PBEsol predicts that AlB2P3 (P3m1, trigonal) (at 10 GPa) has a lattice constant a of 3.255 Å, a lattice constant c of 17.15 Å, a density of 2.988 g/cm³, a mean distance to the nearest neighbour of 1.989 Å, a shortest distance from B to its first shell of neighbours of 1.924 Å and a longest distance from B to its first shell of neighbours of 1.979 Å. rigid-ion Morse (force field) gives rhombohedral BaTiO3 (R3m, rhombohedral) (at 15 GPa) a volume of 11.9 Å³ per atom. As measured, BaTiO3 (R3m) at ambient pressure has a volume of 12.84 Å³/atom (diffraction). r2SCAN predicts that ordered Ga0.4Al0.6Sb (Imm2, orthorhombic) has a volume of 29.3 Å³ per atom. HISS gives TiAu5 (Cmmm) a volume of 17.4 Å³ per atom. TM predicts that BeTe (F-43m, cubic) has a volume of 22.0 Å³ per atom. HSE06 predicts that rock-salt YN (Fm-3m) (+3.6% shear strain between [001] and [110]) has a theoretical band gap of 0.99 eV. Experimentally, unstrained YN (Fm-3m) has a band gap of 1.5 eV. rev-vdW-DF2 gives ZrMoS2Te2 (P3m1, trigonal) (remark: without LO-TO splitting) a highest zone-center phonon of 367 cm⁻¹. LDA predicts that Ni2CuAl (Fmmm) has a volume of 10.8 Å³ per atom. r2SCAN gives Sr2PtSe (P4/mmm) a mean distance to the nearest neighbour of 3.105 Å, a lattice constant a of 4.391 Å, a lattice constant c of 6.215 Å and a mean distance from the Sr site to its 6 nearest neighbours of 3.106 Å. PET-OMat-S (machine-learned potential) predicts that Rh7Al (Fm-3m) has a lowest optical phonon at the zone centre (negative if imaginary) of 107.5 cm⁻¹. r2SCAN predicts that Mg3Sc4Rh (P4/mmm, tetragonal) has a volume of 21.7 Å³ per atom. PET-OMat-S (machine-learned potential) predicts that BaTiAs2 (P6_3/mmc, hexagonal) has a lowest optical phonon at the zone centre (negative if imaginary) of 62.42 cm⁻¹. HSE06+D3(BJ) gives GaIBr (C2/m, monoclinic) a volume of 35.6 Å³ per atom. LDA predicts that sphalerite ZnTe (-1.5% biaxial strain in the (001) plane, other dimensions held) has an energy relative to the unstrained cell of 4.910 meV/atom and a mean in-plane stress, positive in tension of -1.998 GPa. LDA predicts that MoNiCuAl (F-43m, cubic) (remark: doubtful) has a volume of 12.5 Å³ per atom. HSE06 predicts that Cd3SnS3Se (R3m, rhombohedral) (remark: doubtful) has a theoretical smallest direct gap of 1.527 eV. HISS predicts that Zn3Al (C2/m, monoclinic) (-1% biaxial strain in the (010) plane) (remark: doubtful: the k-mesh, or the interpolation on it, may be too coarse) has an energy relative to the unstrained cell of 1.343 meV/atom and a mean in-plane stress, positive in tension of -0.096 GPa. PET-OMat-S (machine-learned potential) gives MoGeSi (C2/c, monoclinic) a bulk modulus of 168 GPa. r²SCAN+D3(BJ) gives MgAl2S4 (P-42m, tetragonal) a formation energy of -1.44 eV per atom. PBEsol+DMFT predicts that NiCu (Pmmn, orthorhombic) has a largest lasting moment of a d shell in the paramagnet of 0.262 μB, a largest instantaneous moment of a d shell of 1.002 μB and a mass enhancement of the quasiparticles of 2.036. r2SCAN predicts that SrMgAgBi (F-43m, cubic) has a volume of 27.3 Å³ per atom. optB88-vdW gives CdHg2TeSSe (P2_1, monoclinic) (remark: doubtful: it includes the strain energy of another functional's geometry) a formation energy of -0.26 eV per atom. r2SCAN gives TiRhGa (P6_3/mmc, hexagonal) a density of 8.419 g/cm³, a mean distance to the nearest neighbour of 2.558 Å, a lattice constant a of 4.377 Å, a lattice constant c of 5.242 Å and a mean distance from the Ga site to its 11 nearest neighbours of 2.719 Å. HSE06 predicts that W2Ru3Al (P4/mmm, tetragonal) has an elastic constant C33 of 397.4 GPa, an elastic constant C44 of 157.9 GPa, a Poisson's ratio (Hill average) of 0.315, a longitudinal speed of sound in a polycrystal of 5.795 km/s, a transverse speed of sound in a polycrystal of 3.014 km/s and an elastic Debye temperature of 415.9 K. PBEsol gives Sc2MnRu2Sn (P-3m1, trigonal) a transverse speed of sound in a polycrystal of 2.991 km/s and an elastic Debye temperature of 393.6 K. HSE06 predicts that CaF2 (Pnnm, orthorhombic) has a theoretical band gap of 8.98 eV. Measurements on CaF2 (fluorite, Fm-3m) find a band gap of 12.11 eV (298 K). PBEsol on HSE06 bands+SOC predicts that CdZnSSe (R3m, rhombohedral) (-1.5% uniaxial strain along [0001]) has an electron mobility at 300 K (mean over directions) of 475.4 cm²/(V s), an electron mobility at 300 K (along the stress) of 491.9 cm²/(V s), an electron mobility at 300 K (across the stress, on average) of 467.1 cm²/(V s), a hole mobility at 300 K (mean over directions) of 62.72 cm²/(V s), a hole mobility at 300 K (along the stress) of 19.38 cm²/(V s) and a hole mobility at 300 K (across the stress, on average) of 84.40 cm²/(V s). HSE06 gives ZrIrRhIn (I-4m2) a formation energy of -0.93 eV per atom. PET-OMat-S (machine-learned potential) gives Lu4SnC2Sb (P-6m2) a volume of 20.7 Å³ per atom. HISS predicts that ordered Mg0.75Hg0.25S (Cmmm, orthorhombic) (+3.6% shear strain between [100] and [010]) has a theoretical smallest direct gap of 1.578 eV, an energy relative to the unstrained cell of 3.650 meV/atom and a shear stress of 1.763 GPa. r2SCAN predicts that Ga5NP4 (I-4) has an electron effective mass of 0.13 electron masses. HSE06 predicts that MnFeSi4 (P4/mmm, tetragonal) has a density of states within about 0.4 eV of the Fermi level of 0.172 states/eV per atom, a spin polarisation near the Fermi level of 35.12 % and a largest spin moment on one atom of 1.063 μB.